When ZnFeGe (Pmmm, orthorhombic) is calculated with r2SCAN meta-GGA, the unscreened plasma energy of free electrons is 2.21 eV, the least unscreened plasma energy over polarisations is 1.21 eV, the lowest plasmon is 15.88 eV, the sunlight absorbed by an opaque piece is 48 %, the daylight through a 10 nm film is 16 % and the width of hyperbolic range is 0.00 eV.
When MgNa2I2Br2 (Cmmm, orthorhombic) is calculated with HSE06 hybrid DFT, the calculated least direct gap is 4.77 eV, the calculated band gap with spin-orbit coupling is 4.55 eV and the calculated least direct gap with spin-orbit coupling is 4.57 eV.
When TiTe2 (P63mc, hexagonal) is calculated with r2SCAN+rVV10, the bulk modulus is 29 GPa. As measured, TiTe2 (1T, CdI2-type trigonal, P-3m1) has a bulk modulus of 28.6 GPa (powder, high-pressure synchrotron XRD).
We ran r2SCAN meta-GGA on Sn2NiY (Cmcm, orthorhombic) and found that its unscreened plasma energy of free electrons is 4.11 eV, its least unscreened plasma energy over polarisations is 3.41 eV, its lowest plasmon is 14.23 eV, its sunlight absorbed by an opaque piece is 47 %, its daylight through a 10 nm film is 24 % and its width of hyperbolic range is 0.00 eV.
When H2SeO4 (P212121) is calculated with r2SCAN+rVV10, the nearest neighbours (H–O) is 1.01 Å and the nearest neighbours (Se–O) is 1.61 Å.
We ran r2SCAN meta-GGA on ScLiO2 (I41/amd, tetragonal) and found that its gap slope with pressure is -8.4 meV/GPa, its calculated gap slope with log volume is 0.96 eV, its calculated least direct gap slope with log volume is 1.33 eV and its hydrostatic bulk modulus is 114 GPa.
When U2V2O11 (P21/c) is calculated with r2SCAN meta-GGA, the elastic constant (C44) is 28.2 GPa, the elastic constant (C55) is 35.5 GPa, the elastic constant (C66) is 18.9 GPa, the elastic constant (C15) is -13.9 GPa, the elastic constant (C25) is -2.9 GPa and the elastic constant (C35) is -44.1 GPa.
We ran r2SCAN meta-GGA on La2RuCuN (P4/mmm) and found that its states at the Fermi level per eV per atom of its element (La 5d) is 0.45, its states at the Fermi level per eV per atom of its element (La 4f) is 0.064, its states at the Fermi level per eV per atom of its element (Ru 4d) is 0.35, its states at the Fermi level per eV per atom of its element (Cu 3d) is 0.062 and its states at the Fermi level per eV per atom of its element (N 2p) is 0.063.
We ran r2SCAN+rVV10 on PtAgTe4 (C2/m, monoclinic) and found that its electrons per atom (filled shells, Ag 4d) is 9.7, its band centre from the Fermi level (filled shells, Ag 4d) is -5.01 eV, its electrons per atom (filled shells, Pt 5d) is 8.8, its band centre from the Fermi level (filled shells, Pt 5d) is -4.11 eV, its electrons per atom (filled shells, Te 5s) is 1.9 and its band centre from the Fermi level (filled shells, Te 5s) is -11.69 eV.
We ran r2SCAN meta-GGA on Nb2AuAl (I4/mmm) and found that its calculated band gap with spin-orbit coupling is 0.00 eV.
We ran r2SCAN meta-GGA on Ru2TlCsO8 (C2/m, monoclinic) and found that its states at Fermi level with spin-orbit coupling is 0.15 per eV per atom.
When CoLiRbBr4 (P21/m, monoclinic) is calculated with r2SCAN+U+rVV10, the net moment is 0.0 μB/atom.
When Sc2Pd7Au3 (Fmmm) is calculated with r2SCAN meta-GGA, the calculated band gap with spin-orbit coupling is 0.00 eV.
When inverse Heusler CoFe2Ge is calculated with r2SCAN meta-GGA, the states at the Fermi level is 0.67 per eV per atom.
When Mg2PdIn5 (Cmcm) is calculated with r2SCAN meta-GGA, the mean Bader charge (Mg) is 1.51 e, the mean Bader charge (Pd) is -1.70 e and the mean Bader charge (In) is -0.26 e.
When PtMgF6 (R-3, rhombohedral) is calculated with r2SCAN meta-GGA, the mean electron mass is 5.60 m_e.
When Na2CeO3 (C2/m) is calculated with r2SCAN shifted to the HSE06 gap, the onset of direct absorption at 1 per μm is 4.60 eV, the calculated onset above band gap is 0.26 eV, the onset of direct absorption at 10 per μm is 4.76 eV, the direct absorption at 589 nm is 0.00 per μm and the efficiency of an ideal solar cell 0.5 μm thick by direct absorption is 0.0 %.
We ran r2SCAN+rVV10 on Bi2GaK3 (Ibam, orthorhombic) and found that its mean Bader charge (K) is 0.74 e, its mean Bader charge (Ga) is 0.16 e and its mean Bader charge (Bi) is -1.19 e.
We ran r2SCAN meta-GGA on Tc2Lu (P63/mmc, hexagonal) and found that its electrons per atom (filled shells, Lu 5d) is 2.2, its band centre from the Fermi level (filled shells, Lu 5d) is -2.18 eV, its electrons per atom (filled shells, Lu 4f) is 14, its band centre from the Fermi level (filled shells, Lu 4f) is -4.19 eV, its electrons per atom (filled shells, Tc 4d) is 6.1 and its band centre from the Fermi level (filled shells, Tc 4d) is -2.53 eV.
When ZrTi3Sb2P2 (P3m1) is calculated with r2SCAN meta-GGA, the states at the Fermi level per eV per atom of its element (Zr 4d) is 0.45, the states at the Fermi level per eV per atom of its element (Ti 3d) is 0.61, the states at the Fermi level per eV per atom of its element (Sb 5s) is 0.007, the states at the Fermi level per eV per atom of its element (Sb 5p) is 0.049 and the states at the Fermi level per eV per atom of its element (P 3p) is 0.024.
When Rb2UI4Br2 (C2/m) is calculated with r2SCAN+U, the volume is 43 Å³/atom.
When Ba5P (P4/mmm, tetragonal) is calculated with r2SCAN meta-GGA, the states at the Fermi level is 0.48 per eV per atom.
When Rb2KWO3F3 (Fmm2) is calculated with r2SCAN meta-GGA, the energy above hull is 77 meV/atom, the cohesive energy is 4.82 eV/atom, the density is 4.61 g/cm³ and the formation energy with spin-orbit coupling is -2.666 eV/atom.
We ran r2SCAN meta-GGA on CaPtSi (Pnma) and found that its reflectance (450 nm) is 34 %, its reflectance (550 nm) is 51 %, its reflectance (633 nm) is 58 % and its reflectance (650 nm) is 60 %.